DFT results

formula & symmetry & system & theory & remark & result & lab value \\
\hline
Al2PtCo2IrTi2 & P-4m2 & - & HISS & - & density of states within about 0.4 eV of the Fermi level 0.224 states/eV per atom; spin polarisation near the Fermi level 99.80 %; largest spin moment on one atom 1.782 μB & - \\
GaInAuCa & Cmc21 & - & PET-OMat-S (machine-learned potential) & - & lowest optical phonon at the zone centre (negative if imaginary) 54.51 cm⁻¹ & - \\
Al2Ca3P4 & C2/c & Se substitutional on P (Se_P) (6-fold site), 1 out of 16 & GGA-PBEsol & - & substitution energy 0.1 eV & - \\
CuCsO & I4/mmm & - & LDA & - & volume 23 Å³ per atom & CuCsO (Ama2): volume 25.60 Å³/atom (diffraction) \\
HfZr2N3 & P21/m & - & MACE-MPA-0 (machine-learned potential) & - & shear modulus (Hill average) 130.1 GPa; Young's modulus (Hill average) 333.9 GPa; Poisson's ratio (Hill average) 0.284; longitudinal speed of sound in a polycrystal 6.821 km/s; transverse speed of sound in a polycrystal 3.748 km/s; elastic Debye temperature 542.6 K & - \\
NbMoSn2S8 & Pmm2 & Sb substituting for Sn (site 2 of 2), 1 in 4 & r2SCAN+rVV10 & - & substitution energy 0.4 eV & - \\
RhPt2Cu5 & I4/mmm & - & HSE & - & computed band gap 0.0 eV & - \\
YGeBi & Cmcm & neutral Y monovacancy (V_Y), cell size N_atoms = 30 & HSE & - & density of states within about 0.4 eV of the Fermi level 0.312 states/eV per atom & - \\
U2SbN2(101) surface & I4/mmm & t_film = 10.9 Å & r²SCAN & - & computed band gap 0.0 eV & - \\
Al2InAsSb2(100) surface & Imm2 & t_film = 10.8 Å & PBEsol+D3 & doubtful: it includes the strain energy of another functional's geometry & surface energy 0.8 J/m² & - \\
In4AlP3Sb2 & Imm2 & - & r²SCAN & - & energy of formation -0.3 eV per atom & - \\
Mg2NaKP2 & P4mm & neutral P monovacancy (V_P) (site 2 of 2), 24-atom simulation cell, with respect to the elemental phases & TPSS & doubtful: it includes the strain energy of another functional's geometry & defect formation energy 3.8 eV & - \\
Ca3Pt2Rh2Ge4 & C2/m & Sn substituting for Ge (3-fold site), 1 in 12 & r2SCAN+SOC & - & density of states within about 0.4 eV of the Fermi level 0.383 states/eV per atom & - \\
Zn6AgCuMg & Cm & - & GGA-PBEsol & doubtful: the cell and its end members may not have kept one structure & energy of mixing from MgCu2Zn6 and MgAg2Zn6 in the C2/m structure 6.573 meV/atom & - \\
SnAuU & P63/mmc & - & BEEF-vdW & - & net moment 1.0 μB per atom & - \\
Sn2InAu & R3m & - & r²SCAN & - & energy of formation 0.0 eV per atom & - \\
In5Se8 & I-4m2 & - & r2SCAN+SOC & doubtful: the cells may differ in a second way, such as a distortion that only some of them made, so their differences needn't come from the stated change & density of states within about 0.4 eV of the Fermi level 0.596 states/eV per atom & - \\
Nb3ZrC2N2 & P4/mmm & Pb substitutional on Zr (Pb_Zr), 1 out of 4 & SevenNet-0 (machine-learned potential) & - & substitution energy 6.7 eV & - \\
Ti3Se4 & P63/m & Zr substitutional on Ti (Zr_Ti), 1 out of 12 & GGA-PBEsol & doubtful: the average over energy may be far from the value at the Fermi level itself, and can even change the other way & density of states within about 0.4 eV of the Fermi level 0.554 states/eV per atom & - \\
Mg2Cu3Zn & P63/mmc & Li substituting for Zn, 1 in 6 & r²SCAN & - & lattice constant a 5.016 Å; lattice constant c 7.928 Å; mean distance from the doped site to its 6 nearest neighbours 2.487 Å; change in volume per atom -0.013 % & - \\
MnZnSiO5 & P-1 & neutral O monovacancy (V_O) (site 5 of 5), cell size N_atoms = 32 & r²SCAN & not the ground state & net spin moment of the cell 14 μB; largest spin moment on one atom 3.369 μB & - \\
In2Pt5 & Cccm & neutral interstitial O (O_i), in the platinum-rich limit, using a cell of 28 atoms & SevenNet-0 (machine-learned potential) & - & defect formation energy -0.5 eV & - \\
Zn2Ni3W(101) surface & P4/mmm & t_film = 10.3 Å & r2SCAN+SOC & - & computed band gap 0.0 eV & - \\
ordered Ga0.125Al0.875N & Fmm2 & - & HSE12 & - & computed widest gap near the Fermi level 4.745 eV; computed gap between filled and empty levels 4.745 eV & - \\